DFT results

DFT (PBE) run on yttrium cobalt silicide YCoSi [#62] finished: highest spin moment of any atom = 0.000 Bohr magnetons
r2SCAN+D3(BJ) run on 1T-TiSe2 [P-3m1], -1% biaxial strain in the (0001) plane finished: out-of-plane strain normal to (0001) = 0.621 %
DFT (PBE) run on PtTl4 [Im-3m], at 1 GPa finished: density of states within about 0.2 eV of the Fermi energy = 0.636 states/eV per atom
DFT (PBE) run on cesium gold telluride Cs₃AuTe [#194] finished: directional harmonic mean hole mass ⟨1/mh*⟩⁻¹ = 2.775 m_0
PET-MAD-S 1.6 (machine-learned potential) run on NbW₆ intermetallic [#69] finished: compression modulus = 213 GPa
DFT-LDA run on rock-salt ZrN [Fm-3m], -1.5% biaxial strain in the (001) plane finished: density of states within about 0.2 eV of the Fermi energy = 0.308 states/eV per atom, mean Fermi speed = 10.72 10⁵ m/s, strain energy = 11.96 meV atom⁻¹, average in-plane normal stress (+ tensile, − compressive) = -11.48 GPa
r2SCAN+rVV10 run on ZrPbCO [#156] finished: computed Eg^dir = 0.534 eV
DFT (PBEsol) run on YSc2InN4 [Pmmm] finished: maximum first-shell bond length around nitrogen = 2.336 Å
DFT (PBE) run on ordered Mg₀.₅Zn₀.₅Te₀.₂₅Se₀.₇₅ [#42], +1.5% biaxial strain in the (001) plane finished: cell length a = 8.561 Å, b = 8.601 Å, cell length c = 11.78 Å, mass density = 4.165 g/cm3, ⟨dNN⟩ = 2.559 Å, d_min(Zn–first shell) = 2.511 Å
DFT (r2SCAN) run on ordered Cd₀.₈Hg₀.₂Se [#44] finished: formation enthalpy = -0.7 eV atom⁻¹
DFT (PBEsol) run on B4AsPN2 [P-42m] finished: mass density = 4.076 g/cm3, ⟨dNN⟩ = 1.750 Å, cell length a = 4.143 Å, cell length c = 4.205 Å, average of the 4 shortest interatomic distances from the B site = 1.811 Å
SevenNet-l3i5 (machine-learned potential) run on GaB₃As₂Sb₂ [#156], +1.6% uniaxial strain along [0001] finished: strain energy = 2.394 meV atom⁻¹, uniaxial stress σ (positive in tension) = 2.657 GPa
CHGNet 0.3.0 (machine-learned potential) run on sodium manganese antimonide NaMnSb [#129], +2% uniaxial strain along [110] finished: strain energy = 0.926 meV atom⁻¹, uniaxial stress σ (positive in tension) = 0.627 GPa
DFT (PBEsol) run on BaSb2 [P21/m], +2.4% uniaxial strain along [001] finished: maximum first-shell bond length around antimony = 2.930 Å, average transverse strain = -0.695 %
DFT-LDA run on VWSeTe₃ [#156], on the lattice of WMoSeTe3 finished: highest spin moment of any atom = 0.604 Bohr magnetons
DFT (PBE) run on ordered Si₀.₅Ge₀.₅ [#194] (remark: doubtful) finished: density of states within about 0.2 eV of the Fermi energy = 0.330 states/eV per atom
DFT (PBEsol) run on ordered Zr₂In₀.₅Al₀.₅N [#187] finished: formation enthalpy = -1.2 eV atom⁻¹
DFT (r2SCAN) run on TaNb₂W₄Al intermetallic [#123], +2.4% biaxial strain in the (110) plane finished: cell length a = 4.569 Å, cell length c = 6.506 Å, mass density = 13.82 g/cm3, ⟨dNN⟩ = 2.792 Å, d_min(Al–first shell) = 2.829 Å, maximum first-shell bond length around aluminum = 2.829 Å
DFT (PBE) run on rock-salt YSb [Fm-3m] finished: mass density = 5.857 g/cm3, ⟨dNN⟩ = 3.102 Å, cell length a = 6.205 Å, average of the 6 shortest interatomic distances from the Y site = 3.102 Å; vs measured: density 5.97 g/cm³ (298 K), a = 6.165 Å (diffraction)
DFT (PBE) run on MnLiAsO₄ [#82], -1.6% uniaxial strain along [001] finished: highest spin moment of any atom = 4.425 Bohr magnetons, strain energy = 0.296 meV atom⁻¹, uniaxial stress σ (positive in tension) = -0.374 GPa
PET-OMat-S (machine-learned potential) run on ordered Ge₀.₅Si₀.₅O₂ [#65], +3% uniaxial strain along [010], other dimensions held finished: strain energy = 10.43 meV atom⁻¹, uniaxial stress σ (positive in tension) = 12.00 GPa
PET-OMAD-S (machine-learned potential) run on CaF2-type NiSi₂, -1% uniaxial strain along [001] (remark: without LO-TO splitting) finished: ω_max(Γ) = 329 cm⁻¹
SevenNet-l3i5 (machine-learned potential) run on tantalum niobium nitride Ta₂NbN₃ [#174], -2.25% biaxial strain in the (10-10) plane finished: V/N = 11 A^3/atom
rev-vdW-DF2 run on ordered MgSn₀.₅Ge₀.₅O₂ [#8] finished: formation enthalpy = -2.0 eV atom⁻¹